| Formula | Symmetry | System | Theory | Remark | Result | experiment |
|---|---|---|---|---|---|---|
| tetragonal SrHfO₃ | - | biaxially strained by +3% in the (001) plane | HSE06@PBE | - | calculated band gap 5.70 eV | unstrained SrHfO3 (cubic perovskite, Pm-3m): band gap = 6.1 eV |
| CdBiO2Cl | - | sheet | HSE06@PBE | - | ionization potential 7.71 eV | - |
| InAlN₂ | P3m1, No. 156 | under uniaxial strain of +2% in the [0001] direction | LDA | - | energy relative to the unstrained cell 4.798 meV/atom; uniaxial stress, positive in tension 6.101 GPa | - |
| Bi2Te2Se | - | sheet, +1.6% biaxial strain in its plane | r2SCAN+D3(BJ) | - | electron effective mass 0.11 m_e | - |
| InTe | R3m, No. 160 | biaxially strained by -1.2% in the (0001) plane | PBE+D3(BJ) | - | volume 34.2 Å³/atom | unstrained InTe (Fm-3m): volume = 29.22 Å³/atom (diffraction) |
| Mn₆Pt₅Co | Pmmm, No. 47 | - | PBEsol | - | calculated band gap 0.00 eV | - |
| NaPbFe2F9 | C2/c | - | PBE+U | - | largest spin moment on one atom 4.420 μB | - |
| MgTe | P6₃/mmc, No. 194 | at a pressure of 2 GPa | GW (G₀W₀@PBE) | - | calculated band gap 1.66 eV | MgTe (zincblende, F-43m) at ambient pressure: band gap = 3.4 eV (direct, low temperature) |
| Ru | P6₃/mmc, No. 194 | - | PBE | doubtful | density 12.16 g/cm³ | Ru (hexagonal, P63/mmc): density = 12.4 g/cm³ |
| InGa₂Al₂As₅ | Cm, No. 8 | under uniaxial strain of +2% in the [010] direction | PBEsol | - | electron effective mass 0.04 m_e | - |
| HgCd2SeTe2 | I-4m2 | - | PET-OMAD-S (machine-learned potential) | - | bulk modulus 43 GPa | - |
| EuAu2Sn | Fm-3m | -2.4% biaxial strain in the (110) plane | MACE-MPA-0 (machine-learned potential) | - | volume 22.9 Å³/atom | - |
| GeS | - | sheet, on the lattice of GeSe | PBE+SOC | - | ionization potential 5.04 eV | - |
| Na₆ZnCd₂ | C2/m, No. 12 | - | LDA | - | volume 26.1 Å³/atom | - |
| CdZnSe₂ | P3m1, No. 156 | biaxially strained by +0.5% in the (0001) plane | PBEsol | - | lowest optical phonon at the zone centre (negative if imaginary) 39.55 cm⁻¹ | - |
| BaCdC2O6 | R-3m | - | LAK | doubtful | electron effective mass 0.71 m_e | - |
| RuIrO₄ | Cmmm, No. 65 | - | MACE-MPA-0 (machine-learned potential) | - | volume 11.0 Å³/atom | - |
| alpha-WO₃ | P4/nmm, No. 129 | biaxially strained by +1.6% in the (001) plane | LDA | - | lattice constant a 5.390 Å; lattice constant c 3.834 Å; density 6.912 g/cm³; mean distance to the nearest neighbour 1.849 Å; shortest distance from W to its first shell of neighbours 1.786 Å; longest distance from W to its first shell of neighbours 2.048 Å | unstrained WO3 (P21/c): density = 7.16 g/cm³ (specific gravity); unstrained WO3 (tetragonal, P4/nmm): a = 5.25, c = 3.915 Å (above 700 °C) |
| LaScO₃ | C2/m, No. 12 | - | r2SCAN | - | formation energy -3.78 eV/atom | - |
| Co₄GeTi | P-6m2, No. 187 | - | PBEsol | - | density of states within about 0.2 eV of the Fermi level 1.086 states/eV per atom; largest spin moment on one atom 0.003 μB | - |
| cubic CoPb₂TeO₆ | - | - | r2SCAN | not the ground state | magnetic moment 0.30 μB/atom | - |
| wurtzite CdTe | - | biaxially strained by -2% in the (0001) plane | LDA | - | electron effective mass 0.06 m_e | unstrained CdTe (F-43m): electron mass = 0.096 m_e |
| LiW₆Se₈ | R-3, No. 148 | - | PBEsol | - | density 9.758 g/cm³; mean distance to the nearest neighbour 2.534 Å; lattice constant a 9.527 Å; lattice constant c 11.31 Å; mean distance from the W site to its 9 nearest neighbours 2.648 Å | - |
| Ti₂S₃Se | - | free-standing 2D crystal, in the unit cell of Mo₂S₃Se | LDA | - | calculated band gap 0.00 eV | - |